DFT results

Formula, Symmetry, Functional, Result, lab value
Ti-Au-Cd compound TiAuCd6, "P4/nmm, no. 129", r2SCAN+rVV10, net transport spin polarization along the majority-spin direction 0.0 %; rms group velocity of electrons at the Fermi energy 9.00 10⁵ m/s; min. plasma freq. over all directions 4.57 eV; resistivity scaling figure of merit ρ0 × λ 12.9 10⁻¹⁶ Ω m²; best-axis ρλ product 11.1 10⁻¹⁶ Ω m²; ρ0λ along the worst transport axis 18.8 10⁻¹⁶ Ω m², -
SrAl3Si (strontium aluminum silicide), "P4/mmm, no. 123", GGA-PBEsol, electron-phonon-coupling-weighted log-average phonon energy 17.4 meV; London penetration depth λL in the clean limit 51 nm; coherence length ξ of the defect-free superconductor 275 nm; superconducting gap anisotropy on the Fermi surface 37 %; electron–phonon coupling constant times mean square phonon energy 323 meV², -
CsBrCl4, "I4/mcm, no. 140", "r2SCAN+rVV10 with independent particles and HSE06's gap, at long wavelengths", Δn(ω→0) in the IPA 0.270; independent-particle refractive index in the long-wavelength limit 1.96, -
Sn3P4, P21/c, r²SCAN, magnetic moment 0.00 μB/atom, -
Li-Ni-Ga compound LiNi2Ga3, "Immm, no. 71", "a learned potential, Reuss's bound at 300 K, on a structure that the potential relaxed and DFT didn't", bulk modulus in the Reuss approximation at room temperature computed with a machine-learned force field 102.2 GPa, -
RbCaI3 (rubidium calcium iodide), "Pm-3m, no. 221", r²SCAN, mass density 3.61 g/cm³; formation energy with respect to competing phases 57 meV atom⁻¹; cohesive energy per atom 3.09 eV atom⁻¹, -
double perovskite Ba2LuIrO6, -, r²SCAN, enthalpy of formation -2.63 eV atom⁻¹, -
Ba-Zn-Al compound BaZn2Al2, "I4/mmm, no. 139", r²SCAN, mass density 4.82 g/cm³; formation energy with respect to competing phases 0 meV atom⁻¹; cohesive energy per atom 2.71 eV atom⁻¹; density of states at the Fermi level 0.39 per eV per atom, -
Cd2SiO4, Fd-3m, "a calculation of effective masses (r2SCAN on HSE06's structure, without spin-orbit coupling)", average effective mass of holes 1.66 m_0; DOS effective mass of electrons mde 0.30 m_0; effective electron mass mn* in the direction of lowest mass 0.30 m_0; m*e along the heaviest axis 0.30 m_0; interband spacing to the next-higher band at the electron band edge 2.04 eV; hole density-of-states effective mass 3.29 m_0, -
InSn2Cl5, I4/mcm, r²SCAN, enthalpy of formation -1.10 eV atom⁻¹, -
Li5Cu2Ge2 (lithium copper germanide), "P-3m1, no. 164", GGA-PBE, magnetic moment 0.00 μB/atom, -
Ti-Rh compound Ti2Rh, "I4/mmm, no. 139", "r2SCAN, for the best-conducting or the mean polarisation", lowest plasmon energy (best-conducting or mean polarization) 10.08 eV, -
SbOBr, "P21, no. 4", r2SCAN+rVV10, mass density 5.59 g/cm³; cohesive energy per atom 3.50 eV atom⁻¹, -
TlBiS2, R-3m, r²SCAN, V/N 27.3 Å³ per atom, "volume = 26.59 Å³/atom (295 K, diffraction)"
Na2Si2O5, "Pna21, no. 33", r²SCAN, K0 42 GPa, -
Ca2IrH6, Fm-3m, GGA-PBEsol, enthalpy of formation -0.65 eV atom⁻¹, -